First-principles data

With PET-OMAD-S (machine-learned potential), we obtain for Ti3Ta2NbMo3Al3 (space group Cmm2) an average volume per atom of 16.1 Å³ per atom.

Calculations on TiV2C2 (space group C2/m) with rMS-RPBEl yield an average volume per atom of 11.2 Å³ per atom.

Calculations on PdPtNi2GeSi (space group P4mm) with HSE06 yield an average volume per atom of 12.9 Å³ per atom.

With HISS+SOC, we obtain for IrSnTe (space group P21/c) (biaxially strained by -4.5% in the (001) plane) an average volume per atom of 20.7 Å³ per atom.

Calculations on ScInAlN3 (space group P3m1) with PET-OMat-S (machine-learned potential) yield an average volume per atom of 11.0 Å³ per atom.

Calculations on ScZrN2 (space group P4/mmm) (uniaxially strained by -1.5% along [110]) with PET-OMAD-S (machine-learned potential) yield an average volume per atom of 11.3 Å³ per atom.

With r²SCAN, we obtain for RhTaO4 (space group Cmmm) an average volume per atom of 11.2 Å³ per atom.

Calculations on V3B2 (space group P4/mbm) with LDA yield an average volume per atom of 9.4 Å³ per atom. Experimentally, it has a volume of 10.02 Å³/atom (diffraction).

With PBEsol, we obtain for NbSi4C5 (space group I-4) an average volume per atom of 11.1 Å³ per atom.

With SevenNet-l3i5 (machine-learned potential), we obtain for SbVO4 (space group I41/amd) an average volume per atom of 14.1 Å³ per atom.

With r2SCAN+SOC, we obtain for BaPtInSn2 (space group Imm2) an average volume per atom of 27.0 Å³ per atom.

Calculations on Sr2RuH6 (space group Fm-3m) with PBEsol yield an average volume per atom of 11.8 Å³ per atom. Measurements on it find a volume of 12.19 Å³/atom (diffraction).

Calculations on SbBP2 (space group P3m1) with PET-OMat-S (machine-learned potential) yield an average volume per atom of 19.7 Å³ per atom.

Calculations on SrYAgSe3 (space group Cmcm) with PET-MAD-S 1.6 (machine-learned potential) yield an average volume per atom of 25.9 Å³ per atom.

With PET-MAD-S 1.6 (machine-learned potential), we obtain for YTiNb2Ge2 (space group P4mm) an average volume per atom of 19.4 Å³ per atom.

With OFR2, we obtain for MnSi4 (space group Im-3m) an average volume per atom of 14.6 Å³ per atom.